DFT results

Within PBE, rock salt zirconium(IV) carbide is found to have an electronic DOS in a window of about ±0.2 eV centered on the Fermi energy of 0.153 states/eV per atom, an average Fermi velocity of 5.657 10⁵ m/s, a G_VRH of 166.1 GPa, an E_VRH of 401.5 GPa, a single-crystal elastic constant C11 of 471.1 GPa and a single-crystal elastic constant C12 of 109.1 GPa. As measured, ZrC (Fm-3m) has a shear modulus of 166 GPa (polycrystal, 298 K), a Young's modulus of 407 GPa (cubic, polycrystal, 293 K), a C11 of 470 GPa (rock salt (B1)) and a C12 of 100 GPa (roughly, at room temperature, from phonon dispersion curves).
Within optB86b-vdW, tetragonal N5Sc3Y2 in I4/mmm (in the unit cell of Sc3In2N5) is found to have an electronic DOS in a window of about ±0.2 eV centered on the Fermi energy of 0.025 states/eV per atom.
monoclinic Ag7AuInSn in Pm was studied in LDA, where its electronic DOS in a window of about ±0.2 eV centered on the Fermi energy equals 0.310 states/eV per atom.
Within revPBE, tetragonal LiPt6Zn in P4/mmm is found to have an electronic DOS in a window of about ±0.2 eV centered on the Fermi energy of 0.689 states/eV per atom.
trigonal chromium heminitride in P-31m (in the unit cell of Ta2N) was studied in PW91, where its electronic DOS in a window of about ±0.2 eV centered on the Fermi energy equals 1.304 states/eV per atom, its electron spin polarization in an energy window around EF equals 40.07 % and its maximum site-projected spin moment equals 1.151 μB.
monoclinic CGe2Si2Ta in Cm was studied in RPBE (remark: doubtful), where its electronic DOS in a window of about ±0.2 eV centered on the Fermi energy equals 0.436 states/eV per atom.
AgIn in R-3m was studied in PBEsol, where its electronic DOS in a window of about ±0.2 eV centered on the Fermi energy equals 0.330 states/eV per atom and its average Fermi velocity equals 12.18 10⁵ m/s.
Within PBEsol, orthorhombic Si4TiW in F222 is found to have an electronic DOS in a window of about ±0.2 eV centered on the Fermi energy of 0.332 states/eV per atom.
Within PBE, monoclinic B4CoFeNi2 in Pm (-3.6% strain along [100], no Poisson relaxation) is found to have an electronic DOS in a window of about ±0.2 eV centered on the Fermi energy of 0.397 states/eV per atom, an energy difference ΔE with respect to the unstrained lattice of 17.11 meV atom⁻¹ and a uniaxial stress (tension positive) of -20.19 GPa.
cubic TiW in Pm-3m was studied in PBEsol, where its electronic DOS in a window of about ±0.2 eV centered on the Fermi energy equals 1.615 states/eV per atom and its average Fermi velocity equals 4.607 10⁵ m/s.
hexagonal MoS2Se2Ti in P-6m2 (-3% (0001) biaxial strain, out-of-plane dimension fixed) was studied in r2SCAN, where its electronic DOS in a window of about ±0.2 eV centered on the Fermi energy equals 0.210 states/eV per atom.
Within RPBE, tetragonal ordered Al0.75In0.25 in I4/mmm (+2% (001) biaxial strain) is found to have an electronic DOS in a window of about ±0.2 eV centered on the Fermi energy of 0.433 states/eV per atom and an average Fermi velocity of 13.21 10⁵ m/s.